{"compound": "C2 Si1 Ta1 Ti2", "space_group": "P-6m2, no. 187", "method": "DFT (PBE)", "atomic volume [Å³ per atom]": 12}
{"compound": "In2GaAlO4", "space_group": "P-31m", "method": "DFT (PBEsol)", "atomic volume [Å³ per atom]": 12}
{"compound": "SrAl2NbO6", "space_group": "I-42m", "method": "SevenNet-0 (machine-learned potential)", "atomic volume [Å³ per atom]": 10}
{"compound": "InPO4", "space_group": "Pnma", "system": "+1.2% uniaxial strain along [010]", "method": "r2SCAN meta-GGA", "atomic volume [Å³ per atom]": 13, "experiment": "unstrained InPO4 (Cmcm): volume 11.75 Å³/atom (diffraction)"}